{"compound": "MgZn2O3", "space_group": "I-4m2", "system": "+2% biaxial strain in the (001) plane", "experiment": "MgZn2O3 (alloy, P63mc): band gap 3.99 eV (film, optical transmission)", "method": "MS1", "calculated electronic band gap [eV]": 1.71}
{"compound": "Cs2Li2Cd2Te3Se", "space_group": "C2", "method": "GGA-PBEsol", "atomic volume [A^3/atom]": 31.4}
{"compound": "Ge3S8Sn", "space_group": "P1, #1", "method": "GGA-PBEsol", "static dielectric constant κ": 12.7}
{"compound": "Mo3Nb2Ta", "space_group": "P4/mmm, #123", "method": "PET-MAD-S 1.6 (machine-learned potential)", "G_Hill [GPa]": 67.63, "isotropic Young's modulus in the Voigt–Reuss–Hill (VRH) scheme [GPa]": 178.0, "C11 [GPa]": 284.2, "C12 [GPa]": 98.92, "C13 [GPa]": 99.76, "C33 [GPa]": 282.2}
{"compound": "hexagonal CaH2", "system": "initial space group Cmcm", "method": "SCAN+rVV10", "calculated smallest valence-to-conduction band gap at the same k-point [eV]": 2.792}
{"compound": "CdI4Li2", "space_group": "C2/m, #12", "method": "GGA-PBEsol", "electron band mass [m_e]": 0.30}
{"compound": "Ca2GeSi", "space_group": "Amm2, #38", "method": "r²SCAN", "room-temperature resistivity [μΩ cm]": 38.5}
{"compound": "LiHfPtIn", "space_group": "F-43m", "method": "GGA-PBEsol", "C44 [GPa]": 105.1, "Hill-averaged Poisson ratio": 0.277, "v_L (polycrystal) [km/s]": 4.368, "polycrystalline transverse sound velocity [km/s]": 2.427, "Debye temperature derived from elastic moduli [K]": 315.0}
{"compound": "CoAuAg2", "space_group": "R3m", "system": "on the lattice of PtAuAg2", "method": "r²SCAN", "lowest zone-center optical phonon frequency (negative if imaginary) [1/cm]": 36.00}
{"compound": "AlAu2Zn", "space_group": "Cm, #8", "method": "PET-OMAD-S (machine-learned potential)", "formation energy from the elements [eV atom⁻¹]": -0.31}
{"compound": "InO2Sn", "space_group": "R-3m, #166", "method": "SevenNet-0 (machine-learned potential)", "lowest zone-center optical phonon frequency (negative if imaginary) [1/cm]": 28.31}
{"compound": "InPtRhZr", "space_group": "I-4m2, #119", "method": "PET-OMat-S (machine-learned potential)", "C44 [GPa]": 69.45, "Hill-averaged Poisson ratio": 0.332, "v_L (polycrystal) [km/s]": 4.525, "polycrystalline transverse sound velocity [km/s]": 2.269, "Debye temperature derived from elastic moduli [K]": 291.1}
{"compound": "Ga3AlN4", "space_group": "I-42m", "system": "+1.2% biaxial strain in the (001) plane", "method": "GGA-PBEsol", "remark": "without LO-TO splitting", "highest-frequency Γ mode without LO–TO splitting [1/cm]": 690}
{"compound": "MnNi2", "space_group": "C2/m, #12", "method": "GGA-PBEsol", "remark": "not the ground state", "magnetic moment per atom [μ_B/atom]": 1.37}
{"compound": "Sn3Pb2Si3", "space_group": "Amm2", "method": "GGA-PBEsol", "lowest zone-center optical phonon frequency (negative if imaginary) [1/cm]": 16.67}
{"compound": "BaCuAgVS4", "space_group": "C2", "method": "r²SCAN", "magnetic moment per atom [μ_B/atom]": 0.13}
{"compound": "GeRu3Zn2", "space_group": "P2/m, #10", "method": "r2SCAN+SOC", "atomic volume [A^3/atom]": 13.4}
{"compound": "BiNaTe2", "space_group": "R3m, #160", "method": "r²SCAN", "hole conductivity effective mass (directional harmonic mean) [m_e]": 0.630}
{"compound": "Mn3Pb", "space_group": "Fm-3m, #225", "method": "HISS", "remark": "not the ground state", "calculated electronic band gap [eV]": 0.00}
{"compound": "BaGa3Mg", "space_group": "F222, #22", "method": "optB88-vdW", "N(E) within ~0.4 eV of E_F [states/eV per atom]": 0.372}
{"compound": "Ag4ScY", "space_group": "C2/m, #12", "method": "OFR2", "N(E) within ~0.2 eV of E_F [states/eV per atom]": 0.394}
{"compound": "AlNbTaTi", "space_group": "F-43m, #216", "system": "lattice fixed to that of TiTaMoAl", "method": "r²SCAN", "N(E) within ~0.2 eV of E_F [states/eV per atom]": 0.784, "average electron speed at the Fermi level [10⁵ m/s]": 3.386}
{"compound": "1T-S2Sn", "system": "(10-10)-plane biaxial strain: +0.8%", "experiment": "unstrained S2Sn (hexagonal, P-3m1): band gap 2.3 eV", "method": "r2SCANh", "calculated electronic band gap [eV]": 2.45}
{"compound": "Co2AlSi", "space_group": "Fm-3m", "method": "TPSS", "N(E) within ~0.2 eV of E_F [states/eV per atom]": 0.283, "average electron speed at the Fermi level [10⁵ m/s]": 6.249, "spin polarisation near the Fermi level [%]": 62.96, "maximum local spin moment [Bohr magnetons]": 0.624}
{"compound": "Te2As2S", "space_group": "R-3m", "method": "LDA", "B_0 [GPa]": 42}
{"compound": "CdHg3Se4", "space_group": "R3m, #160", "system": "0.5 GPa", "method": "GAM", "atomic volume [A^3/atom]": 32.0}
{"compound": "GaAl3P2As2", "space_group": "Pmm2", "method": "PET-OMat-S (machine-learned potential)", "direction-averaged lattice contribution to the thermal conductivity at 300 K [W/mK]": 31.78, "mean phonon thermal conductivity κ_ph at 300 K, excluding phonon-isotope scattering [W/mK]": 32.09}
{"compound": "SiTaZr", "space_group": "I4/mmm, #139", "method": "r2SCAN+D3(BJ)", "N(E) within ~0.2 eV of E_F [states/eV per atom]": 0.468}
{"compound": "Ge3Pb2Si", "space_group": "Cm, #8", "method": "LDA", "remark": "without LO-TO splitting", "highest-frequency Γ mode without LO–TO splitting [1/cm]": 371}
{"compound": "Ta2O5", "space_group": "Cmmm", "experiment": "Ta2O5 (Pmmm): volume 12.73 Å³/atom (diffraction)", "method": "GGA-PBEsol", "atomic volume [A^3/atom]": 13.8}
{"compound": "pyrite-type GeO2", "experiment": "GeO2 (phase not stated): density 4.228 g/cm³ (298 K)", "method": "r²SCAN", "a-axis length [Å]": 4.694, "calculated density [g/cm³]": 6.720, "mean nearest-neighbor separation [Å]": 1.918}
{"compound": "AlAuS2", "space_group": "P42/m, #84", "method": "MACE-MPA-0+D3(BJ) (machine-learned potential)", "Debye temperature derived from elastic moduli [K]": 172.8}